{"formula": "Bi3ScSe6", "sg": "P21/m", "xc": "r2SCAN+rVV10", "magnetic moment [μB/atom]": 0.0}
{"formula": "Bi8Pd4Ca3", "sg": "Pbam, #55", "xc": "r2SCAN+rVV10", "theoretical band gap [eV]": 0.0, "experiment": "band gap = 0 eV (orthorhombic Bi8Pd4Ca3 type, metallic, no gap)"}
{"formula": "AlGeSe3", "sg": "P-31m, #162", "xc": "DD-r2SCANH with spin-orbit coupling", "excess of the least direct gap over the band gap by DD-r2SCANH [eV]": 0.25}
{"formula": "Pt2Pd3(1 0 7)", "sg": "I4/mmm, #139", "xc": "r²SCAN", "work function [eV]": 5.2}
{"formula": "delafossite GaAgO2", "sg": "R-3m, #166", "xc": "r²SCAN", "magnetic moment [μB/atom]": 0.0}
{"formula": "In3CuZr5(11-22)", "sg": "P-62m, #189", "xc": "PBEsol", "surface energy [J/m2]": 1.6}
{"formula": "Nb7P4", "sg": "C2/m", "xc": "r²SCAN", "formation energy [eV/atom]": -1.0}
{"formula": "N16S15F48Te", "sg": "Cm, #8", "xc": "HSE06+D3", "volume [Å³/atom]": 16}
{"formula": "zircon-type CrCaO4", "xc": "r2SCAN+rVV10", "theoretical band gap [eV]": 2.6}
{"formula": "Zn2Pt6Li", "sg": "P4_2/mnm, #136", "xc": "r²SCAN", "density [g/cm³]": 16.80, "energy above competing phases [meV/atom]": 55, "cohesive energy [eV/atom]": 4.73, "states at Fermi level [per eV per atom]": 0.35}
{"formula": "Gd2SrO4", "sg": "Pnma, #62", "case": "F interstitial defect (F_i)", "xc": "r²SCAN", "change of the cell's net moment with one F atom added [μB]": 1}
{"formula": "A15 Ta3Sb(2 1 1)", "xc": "r2SCAN+rVV10", "surface energy [J/m2]": 2.4}
{"formula": "CdHg2Se3", "sg": "Cc, #9", "xc": "HSE06", "theoretical least direct gap [eV]": 0.35, "theoretical band gap with spin-orbit coupling [eV]": 0.22}
{"formula": "CdAg2SiTe4", "sg": "I-42m, #121", "xc": "r²SCAN", "electronic permittivity by r2SCAN": 9.38}
{"formula": "TbNaO2", "sg": "I4_1/amd, #141", "xc": "r2SCAN (on a learned potential's structures, which DFT didn't relax again where its forces were small, with any size correction from that potential's own relaxations)", "migration barrier for interstitial Cu along the easiest path [eV]": 0.561}
{"formula": "YSb15O24", "sg": "Pm, #6", "xc": "r²SCAN", "remark": "or more", "electron mass in the heaviest direction [mₑ]": 50}
{"formula": "Al32Zr8C32O", "sg": "P3m1, #156", "case": "spin-paired calculation", "xc": "r²SCAN", "formation energy [eV/atom]": -0.4}
{"formula": "Pd5Mn", "sg": "Cmmm, #65", "xc": "r²SCAN", "volume [Å³/atom]": 15}
{"formula": "ZrLu2O5", "sg": "C2/c, #15", "xc": "HSE06", "formation energy [eV/atom]": -3.6}
{"formula": "pyrite-type PtO2", "xc": "r²SCAN", "density [g/cm³]": 12.67, "energy above competing phases [meV/atom]": 54, "cohesive energy [eV/atom]": 4.36, "experiment": "PtO2 (phase not stated): density = 10200 kg/m³ (298 K)"}
{"formula": "Pb8Ti7NbO24", "sg": "Pm-3m", "xc": "HSE06", "formation energy [eV/atom]": -2.3}
{"formula": "GaBiO4", "sg": "Cmmm, #65", "case": "neutral Bi-site vacancy (VBi), bismuth chemical potential at its upper limit", "xc": "r²SCAN", "formation energy [eV]": 11.2}
{"formula": "PbAg3P7", "sg": "P2_1/m, #11", "xc": "HSE06", "theoretical least direct gap [eV]": 1.27}
{"formula": "Al2PrSi2", "sg": "P-3m1, #164", "xc": "r²SCAN", "formation energy [eV/atom]": -0.4}